First-principles data

Compound & Space group & System & observed & Method & Remark & Result \\
\hline
tetragonal AgCdCuSe$_{4}$Si & I$\bar{4}$ & - & - & PBEsol & - & bulk modulus 64 GPa \\
tetragonal Cl$_{5}$ORb$_{2}$W & I4mm & +1.5% uniaxial strain along [001], other dimensions held & - & PBEsol & without LO-TO splitting & highest optical phonon frequency at Γ 949 1/cm \\
rhombohedral CsLaTe$_{2}$ & R$\bar{3}$m & - & - & optB88-vdW & without LO-TO splitting & highest optical phonon frequency at Γ 141 1/cm \\
orthorhombic Al$_{2}$As$_{2}$GaP & Imm2 & - & - & PET-MAD-S 1.6 (machine-learned potential) & - & heat of formation -0.58 eV/atom \\
orthorhombic Ag$_{3}$Ba$_{2}$Ga & Pmm2 & - & - & r²SCAN+SOC & - & V/N 29.3 Å3/atom \\
rhombohedral As$_{2}$Ba$_{2}$O$_{8}$Sr & R$\bar{3}$m & - & - & r²SCAN & without LO-TO splitting & highest optical phonon frequency at Γ 875 1/cm \\
hexagonal AsC$_{2}$SnZr$_{4}$ & P$\bar{6}$m2 & - & - & r²SCAN & - & basal-plane ρ$_{e}$-ph at room temperature 17.01 μΩ·cm; 300 K lattice-scattering resistivity along c 66.83 μΩ·cm; λ$_{e}$-ph 0.212; electron mean free path (EMFP) at room temperature 12.13 nm \\
tetragonal CaLi$_{2}$OTe & P4/mmm & on the lattice of Li2CaOSe & - & HSE12s & - & computed minimum direct band gap 2.573 eV \\
tetragonal ordered Mg$_{0.5}$Zn$_{0.5}$O & P4/nmm & +3% uniaxial strain along [100] & Mg0.5Zn0.5O (alloy, P63mc): band gap 4.5 eV (film) & PBEsol & - & computed E$_{gap}$ 1.96 eV \\
rhombohedral B$_{2}$V & R$\bar{3}$m & - & B2V (P6/mmm): volume 7.82 Å³/atom (diffraction) & BEEF-vdW & - & V/N 8.4 Å3/atom \\
cubic BiMg$_{3}$N & Pm$\bar{3}$m & - & - & PBEsol & - & m$_{e}$* 0.20 mₑ \\
tetragonal Ge$_{2}$NbTa$_{2}$Zr & I4mm & - & - & HSE06 & - & heat of formation -0.61 eV/atom \\
trigonal SSeTi & P$\bar{3}$m1 & - & - & r²SCAN & - & density of states N(E) averaged over approximately E$_{F}$ ± 0.2 eV 0.171 states/eV per atom \\
chalcopyrite N$_{2}$SiZn & - & +2% biaxial strain in the (110) plane, other dimensions held & - & HSE06 & - & computed minimum direct band gap 4.617 eV; energy relative to the unstrained structure 12.91 meV atom⁻¹; average of the two in-plane principal stresses (tension taken as positive) 9.677 GPa \\
cubic IrNbPb & F$\bar{4}$3m & - & - & PBEsol & - & computed minimum direct band gap 1.147 eV \\
trigonal LaMgP$_{2}$Pt$_{2}$ & P$\bar{3}$m1 & - & - & vdW-DF-C09 & - & V/N 18.5 Å3/atom \\
rhombohedral CdGaSbTe & R3m & - & - & r²SCAN & doubtful: the gap is so narrow that the bands may be inverted & hole effective mass (harmonic mean over directions) 0.055 mₑ \\
Zn5S3SeTe & R3m & -1.5% biaxial strain in the (10-10) plane & - & HSE06 & - & computed minimum direct band gap 1.178 eV; energy relative to the unstrained structure 3.822 meV atom⁻¹; average of the two in-plane principal stresses (tension taken as positive) -1.853 GPa \\
NbAg4 & I4/m & - & - & PET-OMAD-S (machine-learned potential) & - & lowest zone-center optical phonon frequency (negative if imaginary) 117.1 1/cm \\
orthorhombic Au$_{2}$PdTi & Pmmn & - & - & MACE-MPA-0 (machine-learned potential) & - & V/N 16.5 Å3/atom \\
scheelite-type LuO$_{4}$V & - & - & LuO4V (I41/amd): volume 12.80 Å³/atom (298 K, diffraction) & r²SCAN & - & V/N 11.3 Å3/atom \\
rhombohedral Cd$_{4}$SSe$_{2}$Te & R3m & +2% biaxial strain in the (10-10) plane & - & r²SCAN & without LO-TO splitting & highest optical phonon frequency at Γ 264 1/cm \\
SrCaY2Au4Zn4 & C2/m, #12 & - & - & HSEsol & - & V/N 21.9 Å3/atom \\
CdMg3O4 & R3m & - & - & LDA & - & m$_{e}$* 0.31 mₑ \\